crystal & symmetry & case & method & remark & result & measured \\
\hline
CuZnHgBSe4 & I-4 & - & DFT-PBEsol & doubtful: the gap is so narrow that the bands may be inverted & CBM effective mass 0.05 mₑ & - \\
CuAu-type copper indium disulfide & - & +1% uniaxial deformation along [110] & MS2 & - & atomic volume 21.3 Å3/atom & unstrained CuInS2 (I-42d): volume = 21.20 Å³/atom (diffraction) \\
IrPtCo6Si4 & Pm, No. 6 & (001) plane strained biaxially by +0.5% & DFT-r2SCAN & - & net magnetization 0.39 Bohr magnetons per atom & - \\
C8H8O2Se2 & P-1, No. 2 & constrained to the C8H8O2S2 lattice & HSE06+D3 & - & nearest-neighbor distance averaged over all atoms 1.218 angstrom; avg. NN distance at the Se site (2 neighbors) 1.887 angstrom & - \\
LaCu2BiO2Te2 & Cmm2, No. 35 & Cmm2-type ordering & DFT-PBEsol & doubtful: it relaxed to a cell whose proportions differ from the given one's by over 8% & computed band-gap energy 0.62 eV & - \\
Na5HF4 & C2/m, No. 12 & (010) plane strained biaxially by +1% & DFT-HSE06 & - & computed band-gap energy 5.52 eV & - \\
Pb2SeS & P4/mmm, No. 123 & +1.5% shear deformation between [001] and [110] & DFT (LDA) & - & total energy per atom referenced to zero strain 0.382 meV per atom; shear stress 0.316 GPa & - \\
L21 MnFe2Si & - & - & DFT-PBEsol & - & length of lattice vector a 5.543 angstrom; density 7.594 g/cm³; nearest-neighbor distance averaged over all atoms 2.400 angstrom; minimum distance from Mn to its nearest neighbors 2.400 angstrom; longest Mn–neighbour distance in the first coordination sphere 2.400 angstrom & a = 5.669 Å (X-ray diffraction) \\
L12 FePd3 & - & - & PBEsol+SOC & - & density of states N(E) averaged over approximately E_F ± 0.2 eV 0.905 states/eV per atom; largest local magnetic moment (spin contribution) 3.246 Bohr magnetons; maximum absolute local orbital moment 0.075 Bohr magnetons & ordered moment = 2.73 μB (AuCu3 type, for Fe, literature value, atomic order possibly incomplete) \\
La3NbO7 & Cmcm, No. 63 & +0.8% uniaxial deformation along [010] & DFT-PBEsol & - & total energy per atom referenced to zero strain 0.322 meV per atom; uniaxial tensile stress (negative in compression) 1.095 GPa & - \\
α-quartz silicon(IV) oxide & P3221, No. 154 & - & r2SCAN+D3(BJ)-ATM & - & enthalpy of formation -3.04 eV atom⁻¹ & formation enthalpy = -911 kJ/mol (α-quartz, 298 K) \\
Ac2HfN2O2 & I4/mmm, No. 139 & - & DFT-PBEsol & doubtful & mean electronic dielectric constant ε_∞ 7.659; orientationally averaged refractive index in the long-wavelength limit 2.768 & - \\
TlPdF3 & Pm-3m & - & DFT-PBEsol & - & density of states N(E) averaged over approximately E_F ± 0.2 eV 0.287 states/eV per atom; Hill shear modulus 18.88 GPa; polycrystalline Young's modulus (Hill) 52.69 GPa; elastic stiffness c11 130.4 GPa; elastic stiffness c12 61.03 GPa; elastic stiffness c44 12.25 GPa & - \\
LaPd4Zn & F-43m, No. 216 & - & DFT-HSE06 & - & density of states N(E) averaged over approximately E_F ± 0.2 eV 0.299 states/eV per atom & - \\
CaPb2Hf3O9 & Cmmm, No. 65 & - & MACE-MPA-0 (machine-learned potential) & without LO-TO splitting & highest-frequency Γ mode without LO–TO splitting 784 cm^-1 & - \\
PdSi2 & C2/m, No. 12 & - & DFT-r2SCAN & - & density of states N(E) averaged over approximately E_F ± 0.2 eV 0.250 states/eV per atom & - \\
Rb2Sn2SbBi & P3m1, No. 156 & - & DFT-PBEsol & - & Hill shear modulus 12.57 GPa; polycrystalline Young's modulus (Hill) 31.71 GPa; elastic stiffness c11 41.41 GPa; elastic stiffness c12 16.73 GPa; elastic stiffness c13 13.32 GPa; elastic stiffness c33 31.96 GPa & - \\
CdInSbTe & R3m, No. 160 & - & SevenNet-0+D3(BJ) (machine-learned potential) & - & enthalpy of formation -0.19 eV atom⁻¹ & - \\
KP6 & Pm-3m, No. 221 & - & DFT-PBEsol & - & elastic stiffness c11 21.69 GPa; elastic stiffness c12 24.49 GPa; elastic stiffness c44 -1.06 GPa & - \\
C2N4O4Se3 & C2/c, No. 15 & - & optPBE-vdW & doubtful: it includes the strain energy of another functional's geometry & enthalpy of formation 0.31 eV atom⁻¹ & - \\
C14H14N4O4 & P-1, No. 2 & - & r2SCAN+D3(BJ) & doubtful & unit-cell edge length c 8.868 angstrom & - \\
InBP2 & P3m1, No. 156 & (0001) plane strained biaxially by +1.5% & TPSS & - & density of states N(E) averaged over approximately E_F ± 0.2 eV 0.093 states/eV per atom & - \\
Li4PbP2 & R-3m, No. 166 & - & DFT-r2SCAN & - & enthalpy of formation -0.47 eV atom⁻¹ & - \\
LaMnPdSb2 & P4/nmm & - & DFT-HSE06 & - & computed band-gap energy 0.00 eV & - \\
KNiRhCl6 & P-31c, No. 163 & - & DFT (LDA) & doubtful: it includes the strain energy of another functional's geometry & enthalpy of formation -1.10 eV atom⁻¹ & - \\
LiNbS3 & R-3 & - & MACE-MPA-0 (machine-learned potential) & without LO-TO splitting & highest-frequency Γ mode without LO–TO splitting 369 cm^-1 & - \\
CaAl2Te4 & P-42m & - & PET-OMAD-S (machine-learned potential) & - & atomic volume 35.7 Å3/atom & - \\
ZrTiCo2 & Fm-3m & -2.4% biaxial strain in the (111) plane & r2SCAN+SOC & - & computed band-gap energy 0.00 eV & - \\
rhombohedral bismuth iron oxide & - & - & DFT-r2SCAN & doubtful: two programs disagree under PBEsol & CBM effective mass 3.77 mₑ & - \\
spinel CuRh2S4 & Fd-3m, No. 227 & - & DFT-r2SCAN & - & enthalpy of formation -0.58 eV atom⁻¹ & - \\
Mg6SeS2Te3 & P31m, No. 157 & (0001) plane strained biaxially by +0.5% & DFT-HSE06 & - & ε_zz (z normal to the (0001) plane) -0.436 % & - \\
Ba2PbWO6 & C2/m, No. 12 & - & DFT-r2SCAN & - & atomic volume 16.2 Å3/atom & - \\